Simulation summary

orthorhombic Y3BiO7 (space group Pnma, #62)
functional: r2SCAN
surface V_O formation energy: 0.51 eV

hexagonal Cs5Ti4O6F9 (space group P6_3/mmc, #194), without spin polarization
functional: HSE06
formation energy: -3.09 eV atom⁻¹

Ca3AsN (space group Pnma)
functional: r2SCAN
V/N: 21.3 Å^3/atom
experimental value: volume 21.54 Å³/atom (diffraction)

W2TeSe3 (space group Cmce)
functional: r2SCAN+rVV10
V/N: 22.1 Å^3/atom